Simulation summary

We ran GGA-PBE on CdTe and found that its volume is 36 Å³ per atom. Measurements on it find a volume of 34.01 Å³/atom (diffraction).
When Zn3CdSSeTe2 in Pmm2 is calculated with Stillinger-Weber (force field), the transverse wave speed c_T in a polycrystalline solid is 2.368 km/s and the elastic-constant Debye temperature T_D is 265.9 K.